Calculations on trigonal Pb2CdSTe2 [P-3m1] with PET-OMAD-S (machine-learned potential) (remark: without LO-TO splitting) yield a maximum zone-center phonon frequency (no LO-TO splitting) of 182 cm-1.
Calculations on cadmium thiogallate (CdGa2S4) (at 3 GPa) with DFT-PBEsol (remark: without LO-TO splitting) yield a maximum zone-center phonon frequency (no LO-TO splitting) of 383 cm-1. Experimentally, CdGa2S4 (I-4) at ambient pressure has a highest zone-centre phonon of 367 cm⁻¹ (infrared reflectivity).
With RPBE, we obtain for cubic CoB [Pm-3m] (remark: without LO-TO splitting) a maximum zone-center phonon frequency (no LO-TO splitting) of 334 cm-1.
With DFT-PBEsol, we obtain for zinc-blende CdTe [F-43m] (+2% biaxial strain in the (001) plane) (remark: without LO-TO splitting) a maximum zone-center phonon frequency (no LO-TO splitting) of 139 cm-1. In experiments on unstrained CdTe (F-43m), the highest zone-centre phonon is 141 cm⁻¹ (Raman scattering).
Calculations on cubic HgZnAs [F-43m] with PET-OMat-S (machine-learned potential) (remark: without LO-TO splitting) yield a maximum zone-center phonon frequency (no LO-TO splitting) of 80 cm-1.
With PET-OMat-S (machine-learned potential), we obtain for cubic BeMoO4 [F-43m] (remark: without LO-TO splitting) a maximum zone-center phonon frequency (no LO-TO splitting) of 987 cm-1.
With DFT-PBEsol, we obtain for TaSiC2 [P-4m2] (remark: without LO-TO splitting) a maximum zone-center phonon frequency (no LO-TO splitting) of 725 cm-1.
With PET-MAD-S 1.6 (machine-learned potential), we obtain for tetragonal NaSnSi [P4/nmm] (remark: without LO-TO splitting) a maximum zone-center phonon frequency (no LO-TO splitting) of 264 cm-1.
Calculations on trigonal ordered Nb0.5Ta0.5N [P-3m1] with DFT-r2SCAN (remark: without LO-TO splitting) yield a maximum zone-center phonon frequency (no LO-TO splitting) of 513 cm-1.
With PET-OMAD-S (machine-learned potential), we obtain for inverse perovskite Sc3AlC (remark: without LO-TO splitting) a maximum zone-center phonon frequency (no LO-TO splitting) of 450 cm-1.
Calculations on hexagonal HfMoN2 [P-6m2] with PET-OMAD-S (machine-learned potential) (remark: without LO-TO splitting) yield a maximum zone-center phonon frequency (no LO-TO splitting) of 575 cm-1.
Calculations on tetragonal TaW2 [I4/mmm] (fixed TaNi2 cell) with PET-OMAD-S (machine-learned potential) (remark: without LO-TO splitting) yield a maximum zone-center phonon frequency (no LO-TO splitting) of 301 cm-1.